When CaCdAsBr (space group Pmm2) is calculated with HSE06@PBE, the calculated band-gap energy is 1.67 eV.
When ordered Cd$_{0.5}$Zn$_{0.5}$Se (space group R3m) (biaxial ε$_∥$ = +4.5%, (0001) plane) is calculated with DFT (PBEsol), the calculated band-gap energy is 0.55 eV. When unstrained Cd0.5Zn0.5Se (alloy, F-43m) is measured, the band gap is 2.1 eV (experimental value quoted from Adachi's 2009 compilation).
We ran DFT-LDA on CaHg$_2$P$_2$ (space group I4/mmm) and found that its volume per atom is 21.3 Å³ per atom.
We ran DFT (PBEsol) on monoclinic cobalt monogermanide (space group C2/m) and found that its d$_{min}$(Co–any atom) is 2.348 Å.